tetragonal HgTa2O6 in P42/mnm, #136, ε_biax = +3% in the (001) plane / DFT-PBEsol / energy relative to the unstrained cell 15.36 meV/atom / mean in-plane stress, positive in tension 6.820 GPa
cubic KHgBr3 in Pm-3m, #221 / optB88-vdW / calculated band gap 0.0 eV
monoclinic Au4SnGeSb2 in P2/m, #10 / DFT-PBEsol / volume 22 Å³/atom
RbCuSe in P63/mmc / SevenNet-l3i5 (machine-learned potential) / bulk modulus 34 GPa
tetragonal Rb2CdSiTe4 in I-42m, #121 / DFT-r2SCAN / energy of formation -0.8 eV/atom
orthorhombic Cu2PbSe2Te in Imm2, #44 / DFT-HSE06 / calculated band gap 0.0 eV
monoclinic Ca5MgTe5S in Cm, #8, ε_biax = -0.75% in the (100) plane / evGW0@r2SCAN / calculated smallest direct gap 3.626 eV
orthorhombic LiSr2AgP2 in Pmmn, #59 / DFT-HSE06 / calculated band gap 1.5 eV
monoclinic Nb2O5 in C2/m, #12 / DFT-PBEsol (remark: doubtful: a label or description may not fit the structure that was computed) / volume 18 Å³/atom; vs expt.: Nb2O5 (C2/c): volume = 11.91 Å³/atom (diffraction)
trigonal NbPtS3Se in P3m1, #156 / optB86b-vdW / density of states within about 0.2 eV of the Fermi level 0.399 states/eV per atom
monoclinic Ti4Mo3 in Cm, #8 / EAM (force field) / bulk modulus 156 GPa
BaCaNH in P63mc, +2.4% uniaxial strain along [0001] / DFT (LDA) (remark: doubtful) / hole mass (harmonic mean over directions) 1.756 m_e